formula & space group & case & method & result & experimental value \\
\hline
Ba$_2$Ti$_2$N$_3$F$_3$ & Cm & - & GGA-PBE & a-axis lattice constant 5.811 angstrom; b 5.822 angstrom; unit-cell edge length c 8.975 angstrom; crystal density 5.135 g/cm^3; avg. NN distance r$_{NN}$ 2.117 angstrom; cell angle beta (conventional cell) 90.40 deg & - \\
CdV$_2$B$_2$O$_7$ & R$\bar{3}$c & - & PBE+U & a-axis lattice constant 4.999 angstrom; unit-cell edge length c 49.07 angstrom & - \\
Si3C2Ge & Cmc21 & - & GGA-PBEsol & a-axis lattice constant 3.031 angstrom; b 20.40 angstrom; unit-cell edge length c 5.060 angstrom; crystal density 3.841 g/cm^3; avg. NN distance r$_{NN}$ 1.974 angstrom & - \\
In$_3$GaSb$_2$P$_2$ & Cmm2 & pressure: 3 GPa & GGA-PBEsol & a-axis lattice constant 8.418 angstrom; b 8.506 angstrom; unit-cell edge length c 6.013 angstrom; crystal density 5.551 g/cm^3; avg. NN distance r$_{NN}$ 2.499 angstrom & - \\
Ti$_6$O & P$\bar{3}$1m & - & GGA-PBEsol & a-axis lattice constant 5.050 angstrom; unit-cell edge length c 4.691 angstrom; crystal density 4.859 g/cm^3; avg. NN distance r$_{NN}$ 2.071 angstrom & a = 5.13, c = 4.74 Å (diffraction) \\
Cr$_2$Sb$_2$Al$_2$O$_9$ & Pbam & - & PBE+U & a-axis lattice constant 8.046 angstrom; b 8.175 angstrom; unit-cell edge length c 5.893 angstrom & - \\
Ti$_2$CN & R$\bar{3}$m & - & DFT-LDA & a-axis lattice constant 2.980 angstrom; unit-cell edge length c 14.63 angstrom; crystal density 5.388 g/cm^3; avg. NN distance r$_{NN}$ 2.108 angstrom; shortest N–X distance (X in the first shell) 2.112 angstrom; maximum distance from N to its first-shell neighbors 2.112 angstrom & - \\
TaNbP2 & Pc & - & GGA-PBEsol & a-axis lattice constant 4.683 angstrom; b 4.683 angstrom; unit-cell edge length c 6.123 angstrom; crystal density 8.989 g/cm^3; avg. NN distance r$_{NN}$ 2.514 angstrom & - \\